DFT results

Crystal	Space group	Case	measured	Theory	Remark	Result
tetragonal BaPbTa<sub>2</sub>Se<sub>6</sub>	P4/mmm	-	-	PBEsol	-	softest optical mode frequency at q = 0 (negative if unstable) -71.45 1/cm
C10H8As3O6V	C2	-	-	HSE06+D3	doubtful: it relaxed to a cell whose proportions differ from the given one's by over 8%	volume per atom 13.4 Å³/atom
CdHg5SSe5	P3m1	-	-	SOGGA11	doubtful: the gap is so narrow that the bands may be inverted	directional harmonic mean hole mass ⟨1/m<sub>h</sub>*⟩⁻¹ 0.113 m0
monoclinic AuNCO	Pm	at the lattice parameters of AgNCO	-	rev-vdW-DF2	-	strong-absorption edge at α = 10 × 10⁴ cm⁻¹ 1.267 eV; R(589 nm) 29.20 %; index of refraction at 589 nm 2.976; Im(ñ) at 589 nm 1.003; index of refraction at 193 nm 1.362; Im(ñ) at 193 nm 1.719
β-Sn	I4<sub>1</sub>/amd	+2.25% [110]/[001] shear strain	-	optB86b-vdW	-	DOS near E<sub>F</sub> (about ±0.2 eV) 0.487 states/eV per atom; average band velocity magnitude at E<sub>F</sub> 12.48 10⁵ m/s; E<sub>strain</sub> 0.668 meV per atom; σ<sub>shear</sub> 0.388 GPa
orthorhombic I	Cmce	-	-	LDA	-	CBM effective mass 0.29 m0
ScAuAg	I4mm	-	-	HSE06	-	DOS near E<sub>F</sub> (about ±0.2 eV) 0.290 states/eV per atom; average band velocity magnitude at E<sub>F</sub> 6.720 10⁵ m/s; modulus of rigidity (Hill average) 49.30 GPa; Hill Young's modulus E<sub>H</sub> 128.6 GPa; elastic tensor component C<sub>11</sub> 140.1 GPa; elastic tensor component C<sub>12</sub> 103.6 GPa
rhombohedral PtMnO<sub>2</sub>	R-3m	-	-	r²SCAN	-	enthalpy of formation -1.41 eV per atom
tetragonal Hf<sub>2</sub>Ir<sub>2</sub>Co<sub>2</sub>InSn	P-4m2	-	-	r²SCAN	-	density 13.59 g/cm3; mean nearest-neighbor separation 2.736 Å; lattice parameter along the a axis 4.595 Å; lattice parameter c 6.326 Å; mean distance between the tin site and the 14 closest atoms 2.990 Å
trigonal Hf<sub>2</sub>W<sub>7</sub>	P-3m1	-	-	PBEsol	-	volume per atom 16.5 Å³/atom
NiSiP2	P-4m2	-0.5% biaxial strain in the (001) plane	-	MS2	-	DOS near E<sub>F</sub> (about ±0.2 eV) 0.374 states/eV per atom; average band velocity magnitude at E<sub>F</sub> 5.022 10⁵ m/s
tetragonal TiWCo<sub>4</sub>Ag<sub>2</sub>	P-4m2	-	-	PBEsol	-	density 11.12 g/cm3; mean nearest-neighbor separation 2.555 Å; lattice parameter along the a axis 3.609 Å; lattice parameter c 7.832 Å; mean distance between the tungsten site and the 12 closest atoms 2.604 Å
orthorhombic ZrSnO<sub>4</sub>	Pmmm	-	-	LDA	-	calculated energy band gap 1.91 eV
Cs2LiRhF6	Fm-3m	-	-	r²SCAN	doubtful	directional harmonic mean hole mass ⟨1/m<sub>h</sub>*⟩⁻¹ 9.153 m0
orthorhombic Ba<sub>2</sub>CoAgN<sub>2</sub>	Pmmm	-	-	AM05	-	DOS near E<sub>F</sub> (about ±0.4 eV) 0.651 states/eV per atom; maximum site-projected spin moment 0.994 μ_B
ReMo2S4Se2	Cm	at 2 GPa	-	LDA	-	DOS near E<sub>F</sub> (about ±0.2 eV) 0.551 states/eV per atom
trigonal Fe<sub>2</sub>Ni<sub>3</sub>Ge	P-3m1	-	-	MS2	doubtful: the cells may differ in a second way, such as a distortion that only some of them made, so their differences needn't come from the stated change	DOS near E<sub>F</sub> (about ±0.4 eV) 0.621 states/eV per atom; spin polarization near the Fermi level -34.11 %; maximum site-projected spin moment 2.860 μ_B
Sc2CoSiGe	C2/m	-	-	r²SCAN	-	lattice parameter along the a axis 9.899 Å; b-axis length 3.950 Å; lattice parameter c 9.538 Å; density 5.074 g/cm3; mean nearest-neighbor separation 2.481 Å; β (conventional cell) 118.8 deg
6H-ZnS	-	-2% isotropic strain within the (10-10) plane	-	r²SCAN	-	E<sub>strain</sub> 7.355 meV per atom; mean in-plane stress (negative in compression) -2.926 GPa
triclinic C<sub>20</sub>H<sub>14</sub>N<sub>2</sub>	P-1	pressurized to 2 GPa	C20H14N2 (P-1) at ambient pressure: volume = 9.23 Å³/atom (293 K, diffraction)	rVV10	doubtful: the cell isn't fully relaxed	volume per atom 8.1 Å³/atom
monoclinic Ru<sub>4</sub>CoIr<sub>7</sub>	C2	uniaxial strain ∥ [010]: -3.6%, transverse dimensions constant	-	r²SCAN	-	mean nearest-neighbor separation 2.569 Å; d<sub>min</sub>(Ru–first shell) 2.559 Å; d<sub>max</sub> from Ru to its first coordination shell 2.696 Å
MnV5B8	C2	-	-	r²SCAN	-	net spin moment 0.17 μB per atom
orthorhombic Pt<sub>2</sub>GaSn	Fdd2	-	-	PBEsol	without LO-TO splitting	highest-frequency Γ mode without LO–TO splitting 221 1/cm
trigonal CsLiZrF<sub>6</sub>	P312	(0001) in-plane biaxial strain of +3%, no out-of-plane cell relaxation	-	HSE06	-	calculated lowest direct bandgap 9.081 eV; directional harmonic mean hole mass ⟨1/m<sub>h</sub>*⟩⁻¹ 2.729 m0; E<sub>strain</sub> 4.309 meV per atom; mean in-plane stress (negative in compression) 1.520 GPa
wurtzite MnS	-	pressurized to 2 GPa	-	BLYP	not the ground state	net spin moment 2.48 μB per atom
trigonal Mn<sub>6</sub>O	P-31m	-	-	PBEsol	-	volume per atom 9.8 Å³/atom
rhombohedral SrAl<sub>2</sub>ZrO<sub>6</sub>	R32	at the lattice parameters of BaAl<sub>2</sub>ZrO<sub>6</sub>	-	HSE06	-	calculated energy band gap 4.97 eV
orthorhombic IrPt<sub>3</sub>Cu<sub>2</sub>Al<sub>3</sub>	Pmm2	-	-	r²SCAN	-	enthalpy of formation -0.26 eV per atom
trigonal TlSnSbBr<sub>6</sub>	P312	-1.2% isotropic strain within the (0001) plane	-	HSE06	-	calculated lowest direct bandgap 2.738 eV; E<sub>strain</sub> 0.817 meV per atom; mean in-plane stress (negative in compression) -0.266 GPa
tetragonal Tl<sub>2</sub>HfBr<sub>5</sub>I	I4mm	-	-	LDA	-	directional harmonic mean hole mass ⟨1/m<sub>h</sub>*⟩⁻¹ 0.767 m0
trigonal VPt<sub>2</sub>S<sub>6</sub>	P-3m1	-	-	HSE12s	-	net spin moment 0.12 μB per atom
monoclinic Cd<sub>5</sub>HgS<sub>5</sub>Se	Cm	-	-	HSE06@PBE	-	calculated energy band gap 1.53 eV